Crystal & Symmetry & Case & observed & Method & Bulk modulus B [GPa] \\
\hline
Ge1 O4 Zr1 & Cmmm & - & Ge1 O4 Zr1 (I41/a): bulk modulus 238 GPa & SevenNet-l3i5 (machine-learned potential) & 204 \\
MnAl3 & Pm-3m & - & - & PBEsol & 119 \\
W$_2$MoO$_9$ (tungsten molybdenum oxide) & Cmmm & - & - & PBE & 171 \\
Ag & Fm-3m & - & bulk modulus 104 GPa (single crystal, 300 K, ultrasonic pulse-echo) & PET-OMat-S (machine-learned potential) & 87 \\
W2AlN3 & P3m1 & - & - & PET-OMAD-S (machine-learned potential) & 255 \\
V4HfCN4 & R3m & - & - & MACE-MPA-0 (machine-learned potential) & 251 \\
intermetallic PdAl & R-3m & constrained to the AuAl lattice & - & PBEsol & 76 \\
Rb$_4$SnS$_4$ (rubidium tin sulfide) & P-43m & - & - & LDA & 26 \\
paraelectric LiNbO3 & R-3c & - & LiNbO3 (R3c): bulk modulus 115.4 GPa (single crystal, 298 K, constant E, Reuss value from measured single-crystal elastic constants) & SevenNet-0 (machine-learned potential) & 127 \\
Al3 As2 P1 & P3m1 & - & - & LDA & 80 \\
intermetallic YPtMg & P-62m & - & - & PET-OMat-S (machine-learned potential) & 83 \\
GaAlP$_2$ (gallium aluminum phosphide) & P-4m2 & - & - & PBE & 80 \\
C1 Ge1 Nb1 Ti1 & R3m & - & - & PET-MAD-S 1.6 (machine-learned potential) & 145 \\
MoN2 & P63/mmc & - & MoN2 (3-layer polytype, R3m): bulk modulus 77 GPa (powder, 300 K, synchrotron XRD in diamond-anvil cell) & PBEsol & 354 \\
CuAlTi$_2$O$_6$ (copper aluminum titanium oxide) & R3 & - & - & MACE-MPA-0+D3(BJ) (machine-learned potential) & 201 \\
Al1 Ga3 P2 Sb2 & Amm2 & - & - & PET-MAD-S 1.6 (machine-learned potential) & 62 \\
B1 GaAs & - & - & GaAs (zincblende, F-43m): bulk modulus 75.5 GPa (300 K) & PET-OMat-S (machine-learned potential) & 60 \\
intermetallic Ni$_9$Pt$_2$Pd & P4/mmm & - & - & SevenNet-l3i5 (machine-learned potential) & 197 \\
O4 Si1 Ti1 & F-43m & - & - & LDA & 122 \\
NaLiCu$_2$Se$_2$ (sodium lithium copper selenide) & P4mm & - & - & PET-OMat-S (machine-learned potential) & 31 \\
CdP4 & P21/c & - & - & SevenNet-l3i5 (machine-learned potential) & 56 \\
Ga2 Se1 Te1 & P-6m2 & - & - & PET-OMAD-S+D3(BJ) (machine-learned potential) & 37 \\
AuAg$_5$Cl$_6$ (gold silver chloride) & R3 & - & - & GFN1-xTB (tight binding) & 42 \\
BaS$_2$ (barium sulfide) & C2/c & - & - & PBE & 35 \\
SrHfZn$_6$Ge$_3$ (strontium hafnium zinc germanide) & P-6 & - & - & PET-OMat-S (machine-learned potential) & 70 \\
C5 Ge2 Si5 & Pmm2 & - & - & PET-MAD-S 1.6 (machine-learned potential) & 165 \\
PbSe & Fm-3m & at 4 GPa & PbSe (cubic, Fm-3m) at ambient pressure: bulk modulus 47.7 GPa (from single-crystal elastic constants) & GFN1-xTB (tight binding) & 111 \\
Hf2 S1 Se3 & P3m1 & - & - & PET-MAD-S 1.6+D3(BJ) (machine-learned potential) & 35 \\
Y$_2$GaVO$_7$ (yttrium gallium vanadium oxide) & Cm & - & - & SevenNet-l3i5 (machine-learned potential) & 108 \\
intermetallic ScPt$_3$ & Pm-3m & constrained to the ScGa$_3$ lattice & - & r2SCAN+rVV10 & 162 \\
HfPt2NiSi4 & Pm & - & - & PET-OMat-S (machine-learned potential) & 142 \\
C1 Hf1 N2 Zr2 & I4/mmm & - & - & SevenNet-l3i5 (machine-learned potential) & 250 \\